How well do first-principles methods describe LiAg (I41/amd)?

Lattice constant a: expt.: 3.961 Å (powder diffraction) | calculated: DFT-PBEsol 3.913 Å; DFT-PBE 3.97 Å
Lattice constant c: expt.: 8.283 Å (powder diffraction) | calculated: DFT-PBEsol 8.102 Å; DFT-PBE 6.049 Å